crystal & symmetry & case & functional & remark & result & expt. \\
\hline
VNbCO & R3m, no. 160 & - & PBEsol+U & - & density of states within about 0.2 eV of the Fermi level 0.450 states/eV per atom; mean Fermi velocity 4.450 10⁵ m/s & - \\
ZrTiSi4 & F222 & - & LAK & - & density of states within about 0.4 eV of the Fermi level 0.318 states/eV per atom & - \\
NbSiC2 (11-20) surface & R3m, no. 160 & 6.4 Å thin film & DFT (PBE) & - & surface energy 1.68 J/m2 & - \\
matlockite-type BaFCl (100) surface & - & 6.6 Å thin film & GLLB-SC & - & calculated smallest direct gap 10.04 eV & - \\
ordered Hf0.75Zr0.25O2 & P2/m, no. 10 & Zr_Hf^0 (site 2 of 2), 24-atom cell, μ_i = μ_i(pure element) & RPBE & doubtful: it includes the strain energy of another functional's geometry & defect formation energy 0.41 eV & - \\
Sr3P4 & Fdd2, no. 43 & - & rSCAN & doubtful: it includes the strain energy of another functional's geometry & energy of formation -1.13 eV/atom & - \\
TaTi4SiGe6 & P2, no. 3 & - & PET-OMat-S (machine-learned potential) & - & highest zone-centre vibration of the computed cell 339.6 cm⁻¹ & - \\
NiPtFe & P3m1, no. 156 & - & DFT (PBEsol) & - & lattice constant a 2.641 Å; lattice constant c 6.249 Å & - \\
GaIn2Sb3 (010) surface & Imm2, no. 44 & 6.8 Å thin film & r2SCAN meta-GGA & - & ionization energy 4.68 eV & - \\
TaHf3S3Se5 & Pm, no. 6 & isolated sheet, N = 2 layers & MS2 & - & density of states within about 0.2 eV of the Fermi level 0.282 states/eV per atom & - \\
VTiS4 & P-3m1, no. 164 & Ga_V, -2.4% biaxial strain in the (0001) plane, 1/4 doping & DFT-LDA & - & density of states within about 0.4 eV of the Fermi level 0.407 states/eV per atom; spin polarisation near the Fermi level 7.13 %; largest spin moment on one atom 0.222 μB & - \\
TaNbW2Se8 & Pmm2 & As substituting for Se (site 3 of 4), 1 in 16 & DFT (PBE) & doubtful: it includes the strain energy of another functional's geometry & substitution energy 1.69 eV & - \\
BiInCs2Br6 & Fm-3m, no. 225 & - & DFT (PBE) & - & density 4.141 g/cm³; mean distance to the nearest neighbour 3.179 Å; lattice constant a 11.97 Å; mean distance from Br to its 2 nearest neighbours 2.992 Å & - \\
alpha-quartz GeO2 & P3221 & - & rigid-ion Morse (force field) & - & volume 16.6 Å³/atom & volume = 13.53 Å³/atom (diffraction) \\
GaAlSc4N6 & C2/m, no. 12 & - & DFT-LDA & doubtful: it includes the strain energy of another functional's geometry & energy of formation -2.06 eV/atom & - \\
ordered AlSe0.5S0.5 & P-6m2, no. 187 & P_Se, -2.25% biaxial strain in the (0001) plane, 1/8 doping & PBEsol0 & doubtful & calculated widest gap near the Fermi level 1.257 eV; net spin moment of the cell 0.500 μB; largest spin moment on one atom 0.128 μB & - \\
ordered Sn0.1Si0.9 & Cm, no. 8 & V_Si^0 (site 5 of 9), 30-atom host supercell & r2SCAN meta-GGA & doubtful: the moment doesn't fit the electron count, so bands are partly filled on this k-mesh & net spin moment of the cell 0.667 μB; largest spin moment on one atom 0.088 μB & - \\
Al4ZnAg2Pd & Amm2, no. 38 & - & PET-OMAD-S (machine-learned potential) & - & bulk modulus 99 GPa & - \\
CuLaOSe (100) surface & P4/nmm, no. 129 & 8.1 Å thin film & DFT (PBE) & - & surface energy 0.64 J/m2 & - \\
KCl & - & (110)-oriented slab, around 9 angstroms thick, outermost potassium swapped out for cesium & DFT (PBEsol) & - & mean distance to the nearest neighbour 3.097 Å; height between the outermost atoms 7.266 Å; distance from a replaced site to the nearest atom of the rest of the film 3.133 Å & - \\
CsCl-type PdLi (110) surface & - & 10.4 Å thin film & r2SCAN meta-GGA & - & density of states within about 0.2 eV of the Fermi level 0.307 states/eV per atom & - \\
ordered H2Mg0.5Zn0.5O2 & C2/m, no. 12 & - & PBE+D3(BJ) & - & mean electron mass 0.38 m_e & - \\
ordered Hf0.5Ti0.5Si2 (110) surface & F222, no. 22 & 6.3 Å thin film & DFT (PBE) & doubtful: it includes the strain energy of another functional's geometry & surface energy 2.11 J/m2 & - \\
ordered Sn0.5Si0.5O2 & P-42_1m, no. 113 & - & PBE+D3 & doubtful: it includes the strain energy of another functional's geometry & energy of formation -1.96 eV/atom & - \\
fcc Ni (111) surface & - & 12.2 Å thin film & DFT (PBE) & - & mean distance to the nearest neighbour 2.471 Å; distance between the film's outermost nuclei 10.09 Å; shortest distance between two atoms 2.464 Å & - \\
hcp Tc (0001) surface & P6_3/mmc, no. 194 & 13.2 Å thin film & DFT (PBEsol) & - & surface energy 2.57 J/m2 & - \\
MnP-type NiSi (100) surface & Pnma, no. 62 & 7.7 Å thin film & DFT (PBE) & - & work function 4.84 eV & NiSi (Pnma): work function = 4.82 eV \\
B2 AlNi & - & - & AM05 & doubtful: it includes the strain energy of another functional's geometry & energy of formation -0.68 eV/atom & formation enthalpy = -28.1 kcal/mol (298 K) \\
Nb2SrPbO6 & Cmmm, no. 65 & P_O (2-fold site), 1/18 substitution & r2SCAN meta-GGA & - & substitution energy 4.17 eV & - \\
Ni3Sn-type LaAl3 & P63/mmc & - & DFT (PBE) & - & volume 22.3 Å³/atom & - \\
NaLiH4N2 & Fdd2 & (010) surface, 6.3 Å film & HSEsol & - & ionization energy 4.84 eV & - \\
VTiSi4 (001) surface & P2/c, no. 13 & 8.1 Å thin film & rev-vdW-DF2 & - & calculated band gap 0.00 eV & - \\